Computed values

| Compound | Symmetry | Case | Method | Remark | Result | experiment |
|---|---|---|---|---|---|---|
| Sn3Si3CGe5 | Cm | arsenic replacing germanium (As_Ge) (site 1 of 5), 1 in 15 | HSE06 | - | mean density of states in a window of roughly ±0.4 eV centred on EF 0.119 states/eV per atom | - |
| Zr10FeSb5 | C2 | - | HSE06 | doubtful: the cells may be in different spin or electronic states, so their differences needn't come from the stated change | spin polarization ratio near the Fermi energy -9.29 % | - |
| Cd4SSe2Te | Pma2 | neutral sulfur-on-selenium antisite defect (S_Se) (site 1 of 2), 32-atom cell, from the pure elements | PBEsol | - | E_form -0.1 eV | - |
| LaTl5S4 | P-1 | - | HSE06 | - | calculated largest energy gap near the Fermi level 1.294 eV; calculated HOMO-LUMO gap 1.294 eV | - |
| AgAuC2N2S2 | Cc | - | HSE06 | - | E_form 0.2 eV per atom | - |
| YLuCl6 | Fm-3m | - | PBEsol | - | E_form -2.3 eV per atom | - |
| Mg2PN3 | Cmc21 | Co substituting for Mg, 1 in 12 | HSE06 | - | calculated largest energy gap near the Fermi level 3.861 eV; calculated HOMO-LUMO gap 3.861 eV; net spin magnetisation per cell 3 μB; max. atomic spin moment ms 2.567 μB | undoped Mg2PN3 (Cmc21): band gap = 5.3 eV (powder, N K-edge X-ray emission and absorption spectroscopy) |
| AcZn2PN4 | I-42m | carbon replacing nitrogen (C_N), 1 in 16 | HISS | doubtful | calculated largest energy gap near the Fermi level 1.948 eV | - |
| BaCaMg2P2H2 | Imma | - | HSE06 | - | V/N 20 Å³ per atom | - |
| VCrFeSi | F-43m | neutral silicon-on-chromium antisite defect (Si_Cr), 32-atom cell, from the pure elements | MS-B86bl | doubtful: it includes the strain energy of another functional's geometry | E_form 0.9 eV | - |
| HfTeSe4 | C2/m | neutral tellurium vacancy (V_Te), 36-atom cell | rVV10 | doubtful: the cell, or its vacuum, may be too small for this result | calculated largest energy gap near the Fermi level 0.556 eV; calculated HOMO-LUMO gap 0.556 eV | - |
| Ba2BiSbO6 | C2/m | Ge substituting for Bi, 1 in 4 | PBEsol | - | ΔE_sub 0.6 eV | - |
| HgAl2Te2Se2 | P1 | - | r2SCAN | - | Voigt–Reuss–Hill shear modulus 18.82 GPa; Hill Young's modulus EH 47.59 GPa; νH 0.264; aggregate compressional wave velocity VP 3.314 km/s; speed of sound (shear waves, polycrystal) 1.876 km/s; ΘD (elastic) 200.7 K | - |
| double perovskite MgLa2TiO6 | - | - | HSE06 | - | calculated largest energy gap near the Fermi level 5.008 eV; calculated HOMO-LUMO gap 5.008 eV | - |
| InAl3As2Sb2 | P-4m2 | phosphorus replacing antimony (P_Sb), 1 in 8 | DD-RSH-CAM | - | calculated largest energy gap near the Fermi level 1.496 eV; calculated HOMO-LUMO gap 1.496 eV | - |
| Hg4SrZn3O8 | R-3m | - | r²SCAN+D3(BJ) | - | hole effective mass (harmonic mean over directions) 1.252 m₀; energy of mixing ΔE_mix (reference states: HgZnO2 and HgSrO2, both in space group R-3m) 61.37 meV per atom | - |